AuCu₆In [P6̄m2] | PET-OMat-S (machine-learned potential) (remark: without LO-TO splitting) | highest optical phonon frequency at Γ: 214 cm^-1
ZrTiTa₂Hf₄Ge₄ [Pmm2] | MACE-MPA-0 (machine-learned potential) (remark: without LO-TO splitting) | highest optical phonon frequency at Γ: 226 cm^-1
Tl2SCl4Br2 [I4/mmm] | PET-OMat-S (machine-learned potential) (remark: without LO-TO splitting) | highest optical phonon frequency at Γ: 319 cm^-1
YTaN₂O [C2/m] | MACE-MPA-0 (machine-learned potential) (remark: without LO-TO splitting) | highest optical phonon frequency at Γ: 896 cm^-1
CO₂ (carbon dioxide) [Pnma], under an applied pressure of 3 GPa | PET-MAD-S 1.6+D3(BJ) (machine-learned potential) (remark: without LO-TO splitting) | highest optical phonon frequency at Γ: 2354 cm^-1; vs lab value: CO2 (alpha-CO2 (cubic), Pa-3): highest zone-centre phonon = 2344 cm⁻¹ (film, 65 K, infrared transmission spectroscopy)
Zr₃Pt₄As₄ [I4̄2m] | PET-OMat-S (machine-learned potential) (remark: without LO-TO splitting) | highest optical phonon frequency at Γ: 230 cm^-1
ZrPo [P63/mmc], +1% uniaxial strain along [1-100] | GGA-PBEsol (remark: without LO-TO splitting) | highest optical phonon frequency at Γ: 175 cm^-1
CaLaGeSn [Amm2] | PET-MAD-S 1.6 (machine-learned potential) (remark: without LO-TO splitting) | highest optical phonon frequency at Γ: 183 cm^-1
Ba₅Ga₆ [P6̄m2] | PET-OMat-S (machine-learned potential) (remark: without LO-TO splitting) | highest optical phonon frequency at Γ: 200 cm^-1
NaCuBi₂O₂Se₂ [P4̄m2] | GGA-PBEsol (remark: without LO-TO splitting) | highest optical phonon frequency at Γ: 406 cm^-1
Ti₆MoCo₅ [Immm] | EAM (force field) (remark: without LO-TO splitting) | highest optical phonon frequency at Γ: 298 cm^-1
MgY3Al2 [P4/mmm] | PET-MAD-S 1.6 (machine-learned potential) (remark: without LO-TO splitting) | highest optical phonon frequency at Γ: 236 cm^-1
NaCu₂InTiSe₄ [P4̄2m] | PET-OMat-S (machine-learned potential) (remark: without LO-TO splitting) | highest optical phonon frequency at Γ: 322 cm^-1
W₃GaC₂ [P6₃/mmc] | PET-OMat-S (machine-learned potential) (remark: without LO-TO splitting) | highest optical phonon frequency at Γ: 649 cm^-1
C₁₀H₂I₂O₂S₂ [P2₁/c] | rVV10 (remark: without LO-TO splitting) | highest optical phonon frequency at Γ: 3116 cm^-1
CaZn₇O₁₂ [Im3̄] | PET-OMat-S (machine-learned potential) (remark: without LO-TO splitting) | highest optical phonon frequency at Γ: 543 cm^-1
Cd4S2SeTe [P3m1], -3% uniaxial strain along [0001] | MACE-MPA-0 (machine-learned potential) (remark: without LO-TO splitting) | highest optical phonon frequency at Γ: 266 cm^-1
In₂BiS₄ [Imma] | PET-MAD-S 1.6 (machine-learned potential) (remark: doubtful: it relaxed to a cell whose proportions differ from the given one's by over 8%; without LO-TO splitting) | highest optical phonon frequency at Γ: 275 cm^-1
TiMnAu6 [C2/m] | GGA-PBEsol (remark: without LO-TO splitting) | highest optical phonon frequency at Γ: 204 cm^-1
RbRuS2 [C2/c] | PET-OMat-S (machine-learned potential) (remark: without LO-TO splitting) | highest optical phonon frequency at Γ: 417 cm^-1
HgInAsS [R3m] | SOGGA (remark: without LO-TO splitting) | highest optical phonon frequency at Γ: 279 cm^-1
CsNa2NbSe4 [I-42m] | PET-MAD-S 1.6+D3(BJ) (machine-learned potential) (remark: without LO-TO splitting) | highest optical phonon frequency at Γ: 315 cm^-1
YGaCl6 [Fm-3m] | SevenNet-0 (machine-learned potential) (remark: without LO-TO splitting) | highest optical phonon frequency at Γ: 328 cm^-1
Cr₄AgHgSe₈ [F4̄3m] | PET-OMat-S (machine-learned potential) (remark: without LO-TO splitting) | highest optical phonon frequency at Γ: 277 cm^-1